{"formula": "Cu2Ga2Se3S", "sg": "C2", "case": "under an applied pressure of 4 GPa", "xc": "HSE06", "calculated band gap [eV]": 1.79, "measured": "CuGaS0.5Se1.5 (alloy, I-42d) at ambient pressure: band gap = 1.87 eV (experimental value quoted from Samanta)"}